Simulation summary

| Compound | Space group | System | Method | Remark | Result | experiment |
|---|---|---|---|---|---|---|
| In4CdSb4S | R3m, No. 160 | - | r2SCAN+D3(BJ)+SOC | - | V/N 33 Å³/atom | - |
| SnPb5Te6 | C2/m, No. 12 | - | rev-vdW-DF2 | doubtful | conduction-band effective mass 0.13 m_e | - |
| CoAl3 | P4/mmm | - | EAM (force field) | - | lowest zone-center optical phonon frequency (negative if imaginary) 134.4 cm⁻¹ | - |
| chalcopyrite copper aluminum disulfide | - | +2% uniaxial strain along [001] | PET-MAD-S 1.6 (machine-learned potential) | - | E(ε) − E(0) 1.297 meV atom⁻¹; axial stress under uniaxial loading (tensile positive) 1.147 GPa | - |
| ZnMg3O4 | Pm-3m, No. 221 | -1% biaxial strain in the (001) plane | PET-MAD-S 1.6 (machine-learned potential) | - | average lattice thermal conductivity at 300 K 22.03 W/m·K; phonon thermal conductivity perpendicular to the c-axis at 300 K 22.98 W/m·K; lattice thermal conductivity κ_L along c at 300 K 20.14 W/m·K; average lattice thermal conductivity of the isotopically pure crystal at 300 K 22.99 W/m·K | - |
| BAl3Sb4 | P-4m2, No. 115 | - | DFT-LDA | - | V/N 25 Å³/atom | - |
| WHfS2Se2 | C2/m, No. 12 | - | rVV10 | - | V/N 22 Å³/atom | - |
| Zn5Sr | P6/mmm, No. 191 | - | r2SCAN meta-GGA | - | theoretical density 6.311 g/cm^3; mean NN distance 2.717 Å; unit-cell parameter a 5.477 Å; unit cell dimension c 4.199 Å; Zn-site bond distance averaged over the first neighbor shell 2.665 Å | a = 5.549, c = 4.283 Å (D2d) |
| BiInO2 | P63/mmc, No. 194 | -2.4% biaxial strain in the (11-20) plane | r2SCAN+SOC | - | V/N 16 Å³/atom | - |
| Cu2InAlS4 | I-42m | - | r2SCAN+rVV10 | - | formation energy -0.9 eV atom⁻¹ | - |
| AlGa2MgCa | F222, No. 22 | - | r2SCAN+SOC | - | electronic density of states near the Fermi level (within about 0.4 eV) 0.235 states/eV per atom | - |
| reidite (zirconium silicate) | I41/a, No. 88 | +1.6% biaxial strain in the (001) plane | r2SCAN meta-GGA | - | V/N 10 Å³/atom | unstrained ZrSiO4 (I41/a): volume = 10.09 Å³/atom (diffraction) |
| HgCd4SSe4 | Imm2 | - | r2SCAN meta-GGA | - | lowest zone-center optical phonon frequency (negative if imaginary) 23.43 cm⁻¹; average lattice thermal conductivity at 300 K 1.668 W/m·K; average lattice thermal conductivity of the isotopically pure crystal at 300 K 1.683 W/m·K | - |
| InAlPAs | Pmm2 | +2% biaxial strain in the (001) plane | rSCAN | - | V/N 25 Å³/atom | - |
| Ag2SrSe2 | P-3m1, No. 164 | - | PET-OMAD-S (machine-learned potential) | - | lowest zone-center optical phonon frequency (negative if imaginary) 49.77 cm⁻¹ | - |
| Be4Se3S | Amm2 | - | DFT (PBEsol) | - | formation energy -0.8 eV atom⁻¹ | - |
| Cd3MgS3Te | R3m | - | WC | doubtful: it includes the strain energy of another functional's geometry | formation energy -0.7 eV atom⁻¹ | - |
| PdIn7Au4 | P-43m, No. 215 | - | DFT (PBEsol) | - | electronic density of states near the Fermi level (within about 0.4 eV) 0.411 states/eV per atom; largest normal-mode wavenumber at the simulation cell's Brillouin-zone center 160.2 cm⁻¹ | - |
| YBS3 | C2/m, No. 12 | - | r2SCAN meta-GGA | - | lowest zone-center optical phonon frequency (negative if imaginary) 104.2 cm⁻¹ | - |
| gallium antimonide | - | +3% biaxial strain in the (110) plane | DFT-LDA | - | V/N 29 Å³/atom | - |
| Hg4Mg2SeS5 | Cm, No. 8 | - | r2SCAN meta-GGA | - | V/N 25 Å³/atom | - |
| sodium tetrathiotantalate | I-42m, No. 121 | - | AM05 | - | V/N 29 Å³/atom | - |
| CuAgZnSiS4 | I-4 | - | HSE06 hybrid DFT | - | conduction-band effective mass 0.24 m_e | - |
| Ti2HfO | Cmmm, No. 65 | - | PET-OMAD-S (machine-learned potential) | - | bulk modulus B_0 137 GPa | - |
| NbMoGe2 | Imm2 | - | AM05 | - | V/N 17 Å³/atom | - |
| CaSi2O5 | C2/c, No. 15 | on the lattice of CaGe2O5 | r2SCAN+D3(BJ)-ATM | without LO-TO splitting | highest Γ-point phonon frequency 901 cm⁻¹ | - |
| titanium monoselenide | P63/mmc, No. 194 | - | MACE-MPA-0 (machine-learned potential) | - | V/N 17 Å³/atom | volume = 17.06 Å³/atom (diffraction) |
| SnAu5 | P-1, No. 2 | - | DFT (PBEsol) | doubtful: the k-mesh, or the interpolation on it, may be too coarse | unit-cell parameter a 4.023 Å; cell length b 5.141 Å; unit cell dimension c 5.967 Å | - |
| InNaRb2Cl4 | P2/m, No. 10 | - | GW (G₀W₀@r2SCAN) | - | calculated energy band gap 5.3 eV | - |
| PtTaSi | P63mc, No. 186 | - | PET-OMat-S (machine-learned potential) | - | bulk modulus B_0 194 GPa | - |
| Ruddlesden-Popper Fe2Sr3O6 | - | - | rigid-ion Morse (force field) | not the ground state | V/N 14 Å³/atom | - |
| AlGaMn4 | Cmmm, No. 65 | -2.4% biaxial strain in the (001) plane | DFT-LDA | - | calculated energy band gap 0.0 eV | - |